Task: estimate the GGA-PBE result for TiSmO₃Cl in C2/m, #12 (remark: 4f levels left out).
Answer: theoretical E_g 3.30 eV

Q: What does PBEsol, harmonic give for Zn₃Na₂RbAs₃ in P6₃/mcm, #193 (element: Na)?
A: The PBEsol rms displacement of Na along one axis at 298 K is 0.196 angstrom.

Q: What does r²SCAN give for ScKP₂O₆ in P6₃/mmc, #194?
A: The density is 2.83 g/cm3, the decomposition energy (negative if stable) is 58 meV atom⁻¹ and the energy of cohesion is 5.62 eV atom⁻¹.

Task: estimate the r²SCAN result for YLaO₃ in P3m1, #156.
Answer: net magnetic moment μ 0.00 μ_B/atom

Task: estimate the r²SCAN result for SrCs₆S₄ in P6₃mc, #186.
Answer: formation energy from the elements -1.44 eV atom⁻¹

Q: What does r²SCAN give for Rb2Be3(CN2)4 in C222?
A: The net magnetic moment μ is 0.00 μ_B/atom.

Q: What does GGA-PBE give for C14 Fe₂Sc?
A: The atomic volume is 14.0 Å³ per atom.
In the lab, Fe2Sc (Fd-3m) shows a volume of 14.53 Å³/atom (diffraction).

Task: estimate the rev-vdW-DF2 result for AuCl in I41/amd.
Answer: formation energy from the elements -0.27 eV atom⁻¹
Measurements on AuCl (I41/amd) find a formation enthalpy of -35.2 kJ/mol, or -0.182 eV/atom (298 K).

Task: estimate the r²SCAN result for BaFeH8 in Amm2.
Answer: density 3.39 g/cm3, decomposition energy (negative if stable) 60 meV atom⁻¹ and energy of cohesion 2.72 eV atom⁻¹

Q: What does r²SCAN give for BeCu₂SiSe₄ in I4̄, #82?
A: The density is 5.07 g/cm3, the decomposition energy (negative if stable) is 3 meV atom⁻¹ and the energy of cohesion is 3.81 eV atom⁻¹.

Q: What does DD-r2SCANH with spin-orbit coupling give for La₃K₃Te₂S₄ in R3̄m, #166?
A: The theoretical E_g is 2.10 eV.

Q: What does r2SCAN+rVV10 give for Rb2NaGdCl6 in P4/mnc (remark: the crystal is unstable)?
A: The hydrolysis reaction energy ΔE for HCl generation is 0.18 eV per H₂O.

Task: estimate the r²SCAN result for Al₂CoFe in I4/mmm, #139.
Answer: K_0 157 GPa

Q: What does r²SCAN give for RhPdAl2 in P4/mmm?
A: The formation energy from the elements is -0.99 eV atom⁻¹.

Q: What does a study of an altermagnet's splitting in HSE06 (with r2SCAN+rVV10's k-mesh correction) give for Mn₂ZnCs₂S₄ in P4₂/nnm, #134 (remark: from a coarse k-mesh)?
A: The HSE06-calculated average altermagnetic (AM) splitting of opposite-spin bands is 0.080 eV.

Q: What does r2SCAN+D4 give for Ge2ClF7 in Cm?
A: The density is 2.99 g/cm3.